hybrid DFT (HSE06) run on Pb2Y2O7 (space group Fd-3m) finished: calculated Eg^dir = 2.35 eV, calculated Eg^SOC = 2.30 eV
hybrid DFT (HSE06) run on LiCuIn2Te4 (space group I-4, no. 82) finished: calculated Eg^dir = 1.58 eV, calculated Eg^SOC = 1.31 eV
hybrid DFT (HSE06) run on BaFeF4 (space group Cmc2_1, no. 36) finished: calculated Eg^dir = 4.01 eV, calculated Eg^SOC = 3.99 eV
hybrid DFT (HSE06) run on Y6WO12 (space group R-3, no. 148) finished: calculated Eg^dir = 4.63 eV
hybrid DFT (HSE06) run on BiInO3 (space group Pna2_1, no. 33) finished: calculated Eg^dir = 4.37 eV, calculated Eg^SOC = 3.83 eV, crystallographic density Dx = 8.71 g/cm³, energy above the convex hull of competing phases = 44 meV atom⁻¹
hybrid DFT (HSE06) run on MgBe2Te3 (space group Cc) finished: calculated Eg^dir = 3.09 eV, calculated Eg^SOC = 2.46 eV
hybrid DFT (HSE06) run on InGaO3 (space group R-3, no. 148) finished: calculated Eg^dir = 3.58 eV, calculated Eg^SOC = 3.42 eV [observed: InGaO3 (β-Ga2O3 type, C2/m): band gap 3.3 eV (approximate)]
r2SCAN+rVV10 run on RbAlH2 (space group Cmcm, no. 63) finished: calculated Eg^dir = 1.23 eV
hybrid DFT (HSE06) run on Ba2YInTe5 (space group Cmc2_1, no. 36) finished: calculated Eg^dir = 1.40 eV [observed: band gap 1.36 eV (powder, diffuse reflectance)]
r2SCAN+rVV10 run on LiSiF5 (space group P-1) finished: calculated Eg^dir = 8.70 eV
hybrid DFT (HSE06) run on BaInAlTe4 (space group P4/nbm, no. 125) finished: calculated Eg^dir = 1.84 eV
hybrid DFT (HSE06) run on Y3InO6 (space group Ia-3, no. 206) finished: calculated Eg^dir = 4.06 eV, calculated Eg^SOC = 3.99 eV [observed: Y1.5In0.5O3 (alloy, Ia-3): band gap 4.7 eV (film, UV-vis transmission)]
hybrid DFT (HSE06) run on cubic spinel ZnGa2O4 finished: calculated Eg^dir = 4.63 eV
hybrid DFT (HSE06) run on InGa2AlO6 (space group P-1, no. 2) finished: calculated Eg^dir = 4.13 eV
hybrid DFT (HSE06) run on stannite CuZn2GaSe4 (space group I-42m) finished: calculated Eg^dir = 1.76 eV, crystallographic density Dx = 5.31 g/cm³, energy above the convex hull of competing phases = 3 meV atom⁻¹
hybrid DFT (HSE06) run on Na4Bi2O5 (space group P-1, no. 2) finished: calculated Eg^dir = 3.36 eV, crystallographic density Dx = 5.58 g/cm³, energy above the convex hull of competing phases = 13 meV atom⁻¹
DFT (r2SCAN) run on SrAg2SnS4 (space group I222, no. 23) finished: calculated Eg^dir = 1.20 eV
hybrid DFT (HSE06) run on Ba2Bi2O5 (space group P2_1/m, no. 11) finished: calculated Eg^dir = 3.31 eV, calculated Eg^SOC = 3.25 eV, crystallographic density Dx = 6.54 g/cm³, energy above the convex hull of competing phases = -29 meV atom⁻¹
hybrid DFT (HSE06) run on SrZrO3 (space group P6_3/mmc, no. 194) finished: calculated Eg^dir = 4.89 eV, calculated Eg^SOC = 4.89 eV
hybrid DFT (HSE06) run on orthorhombic HoAlO3 (remark: 4f levels left out) finished: calculated Eg^dir = 7.69 eV
r2SCAN+rVV10 run on LiScBr4 (space group P2/m, no. 10) finished: calculated Eg^dir = 2.74 eV
hybrid DFT (HSE06) run on SrCaSi (space group Pnma, no. 62) finished: calculated Eg^dir = 0.84 eV, calculated Eg^SOC = 0.83 eV
DFT (r2SCAN) run on CsNaAu2 (space group Pnma) finished: calculated Eg^dir = 0.81 eV
hybrid DFT (HSE06) run on CaSnTe2 (space group R-3m, no. 166) finished: calculated Eg^dir = 1.54 eV, calculated Eg^SOC = 1.34 eV
hybrid DFT (HSE06) run on CuAu-ordered In0.5Ga0.5P (space group P-4m2, no. 115) finished: calculated Eg^dir = 1.76 eV, calculated Eg^SOC = 1.72 eV [observed: In0.5Ga0.5P (alloy, F-43m): band gap 1.9 eV (295 K)]
hybrid DFT (HSE06) run on SnV2O6 (space group P42/mnm) finished: calculated Eg^dir = 2.62 eV
r2SCAN0 run on Na3LuF6 (space group R3, no. 146) finished: calculated Eg^dir = 9.86 eV, crystallographic density Dx = 4.26 g/cm³, energy above the convex hull of competing phases = 40 meV atom⁻¹
hybrid DFT (HSE06) run on LiNbO3-type ZnSnO3 finished: calculated Eg^dir = 3.19 eV [observed: band gap 3.4 eV]
hybrid DFT (HSE06) run on Ba4Mo3O10 (space group P21) finished: calculated Eg^dir = 0.98 eV
B3LYP run on Mg7Hg9O16 (space group C2/m), no spin finished: calculated Eg^dir = 3.02 eV, crystallographic density Dx = 8.05 g/cm³
hybrid DFT (HSE06) run on MgZn2O3 (space group Immm, no. 71) finished: calculated Eg^dir = 2.37 eV [observed: MgZn2O3 (alloy, P63mc): band gap 3.99 eV (film, optical transmission)]
hybrid DFT (HSE06) run on ilmenite-type CaSnO3 finished: calculated Eg^dir = 5.13 eV, crystallographic density Dx = 5.14 g/cm³, energy above the convex hull of competing phases = -10 meV atom⁻¹ [observed: CaSnO3 (perovskite type, Pnma): density 5.572 g/cm³ (X-ray cell volume)]